Computed values

| Crystal | Symmetry | System | Theory | Remark | Calculated band gap [eV] | measured |
|---|---|---|---|---|---|---|
| NiWSi | Amm2 | at a pressure of 3 GPa | PBE | - | 0.0 | - |
| Cs2HfI6 | Fm-3m | - | RPBE | - | 2.4 | - |
| TaBiPb2O6 | R-3 | - | PBEsol | - | 2.0 | - |
| ordered SnS1.25Se0.75 | P3m1 | - | HSE03 | - | 0.8 | SnS1.25Se0.75 (alloy, P-3m1): optical gap 1.71 eV (300 K, piezoreflectance) |
| indium monoarsenide (InAs) | - | biaxial ε_∥ = -2.4%, (001) plane | r2SCAN+D3(BJ) | - | 0.2 | unstrained InAs (zinc blende, F-43m): band gap 0.36 eV |
| La2AuZn | P4/mmm | +1.6% biaxial strain in the (001) plane | PBEsol | - | 0.0 | - |
| AlGa2InO6 | Cm | - | r²SCAN | - | 2.6 | - |
| SnHf2SiO8 | I-4m2 | biaxial ε_∥ = +2%, (001) plane | PBE0@PBE | - | 6.0 | - |
| PbZrBa2O6 | Fm-3m | - | HSE06 | - | 3.3 | - |
| rock-salt AgCl | Fm-3m | - | GW (G0W0 from LDA) | - | 2.4 | band gap 3.25 eV (0 K, indirect) |
| TlZnLuC2 | P-4m2 | - | rev-vdW-DF2 | - | 0.0 | - |
| ordered InP0.5As0.5 | Cm | uniaxially strained by +1% along [100] | LDA | - | 0.0 | - |
| ordered Cd0.25Zn0.75O | Cm | biaxial ε_∥ = +0.75%, (001) plane | PBE | - | 0.3 | Cd0.25Zn0.75O (alloy, P63mc): band gap 2.46 eV (film, near-band-edge luminescence) |
| ordered GeS0.5Se0.5 | P21/m | - | GW (G0W0 from PBE) | - | 1.2 | GeS0.5Se0.5 (alloy, Pnma): band gap 1.28 eV (optical absorption) |
| AlGaAsSb | P3m1 | biaxial ε_∥ = -2%, (0001) plane | HSE06@PBE | - | 0.9 | - |
| Au3CsO2 | P-3m1 | biaxial ε_∥ = -1.5%, (10-10) plane | HSE06@PBE | - | 2.8 | - |
| dilithium oxide (Li2O) | Fm-3m | - | r2SCAN+D3(BJ) | - | 5.8 | band gap 8.0 eV (single crystal) |
| GaMoMg14 | Amm2 | - | PW91 | - | 0.0 | - |
| ordered W0.5Mo0.5O3 | P21 | uniaxially strained by +2.25% along [100] | PBEsol | doubtful: the cells may differ in a second way, such as a distortion that only some of them made, so their differences needn't come from the stated change | 1.2 | - |
| 8H-ZnS | P63mc | at 8 GPa | PBEsol | - | 2.5 | ZnS (8H, P63mc) at ambient pressure: band gap 3.83 eV |
| SnZrSrPbO6 | F-43m | - | r²SCAN | - | 3.8 | - |
| GaTlSeTe | Fmmm | - | PBEsol | doubtful: the k-points may have missed a band edge, or a crossing of bands | 0.2 | - |
| LiBiGe2O6 | P4/mmm | - | HSE06 | - | 2.2 | - |
| zinc-blende cadmium(II) sulfide | F-43m | biaxial ε_∥ = -0.5%, (110) plane | PBE | - | 1.0 | unstrained CdS (cubic, F-43m): band gap 2.41 eV |
| CoTiLa2O6 | Fm-3m | - | PBEsol+U | - | 0.0 | - |
| BaSi6N8 | Imm2 | -0.5% biaxial strain in the (100) plane | r²SCAN | - | 3.8 | - |
| Sr2CrSnO6 | Fm-3m | - | HSE06 | - | 0.0 | - |
| PbBaN2C2S2Cl2 | Pm | - | WC | - | 2.7 | - |
| ordered Hf0.5Zr0.5O2 | I-4m2 | - | GW (G0W0 from PBE) | - | 5.8 | - |
| ThAs2 | P4/nmm | - | vdW-DF-cx | - | 0.0 | - |
| SnSi2 | Imm2 | +2.25% [010]/[001] shear strain | r²SCAN | doubtful: the k-points may have missed a band edge, or a crossing of bands | 0.5 | - |
| GaIn3Se2S2 | P3m1 | +3% biaxial strain parallel to (0001), zero out-of-plane strain | revPBE+D3(BJ) | - | 0.4 | - |